| compound | symmetry | case | theory | remark | result | experiment |
|---|---|---|---|---|---|---|
| tetragonal barium peroxide | - | - | RPA@r2SCAN | doubtful: it includes the strain energy of another functional's geometry | formation energy -2.17 eV/atom | formation enthalpy -634.2 kJ/mol (298 K, Kubaschewski thermochemical tables) |
| antifluorite sodium selenide | - | - | LDA | - | shear modulus (Hill average) 16.61 GPa; Young's modulus (Hill average) 41.81 GPa; elastic constant C11 50.60 GPa; elastic constant C12 17.93 GPa; elastic constant C44 16.81 GPa; Poisson's ratio (Hill average) 0.258 | - |
| CuAgBaAs2 | I-4m2 | - | r2SCAN | - | density 6.928 g/cm³; mean distance to the nearest neighbour 2.795 Å; lattice constant a 4.486 Å; lattice constant c 10.93 Å; mean distance from the Ag site to its 4 nearest neighbours 2.632 Å | - |
| ZnGa2GeN4 | I-42m | +4.5% biaxial strain in the (001) plane, other dimensions held | HSE06 | - | calculated smallest direct gap 2.272 eV | unstrained ZnGa2GeN4 (alloy, P63mc): band gap 3.02 eV |
| PdHf3 | P4/mmm | - | HSE12 | - | volume 20.3 Å³/atom | - |
| AgHg2AlSe4 | I-42m | - | PBEsol | - | elastic constant C44 22.64 GPa; Poisson's ratio (Hill average) 0.369; longitudinal speed of sound in a polycrystal 3.399 km/s; transverse speed of sound in a polycrystal 1.550 km/s; elastic Debye temperature 174.7 K | - |
| Ba2TiTaO6 | Fm-3m | - | r2SCAN | - | phonon-limited resistivity at 300 K 16.7 μΩ cm | - |
| InKCl2 | R-3m | - | mTASK | - | calculated band gap 2.80 eV | - |